* monoclinic Fe<sub>3</sub>Ni<sub>7</sub> (C2/m, no. 12), ε<sub>biax</sub> = +4.5% in the (001) plane: PBEsol net spin moment 1.29 μ_B/atom; vs experiment: unstrained Fe0.3Ni0.7 (alloy, Fm-3m): saturation moment per atom 1.26 μB (magnetisation)
* MnFeCo3Pd3 (P4mm), on the lattice of MnFeCo3Ni3: SCAN net spin moment 1.49 μ_B/atom
* cubic KFeO<sub>3</sub> (Pm-3m, no. 221), 120° spiral spin structure: r2SCAN net spin moment 0.00 μ_B/atom
* dinickel orthosilicate spinel, -0.5% [111] uniaxial strain: PBEsol net spin moment 0.57 μ_B/atom
* tetragonal CaCrRh<sub>2</sub> (P4/mmm, no. 123), at 6 GPa: PBEsol net spin moment 0.50 μ_B/atom
* cubic MnRhCoAl (F-43m, no. 216): LDA net spin moment 1.00 μ_B/atom
* tetragonal NbNiCo<sub>2</sub> (P4/mmm, no. 123): PBEsol net spin moment 0.19 μ_B/atom
* cubic NbVBr<sub>6</sub> (Fm-3m, no. 225): SCAN net spin moment 0.25 μ_B/atom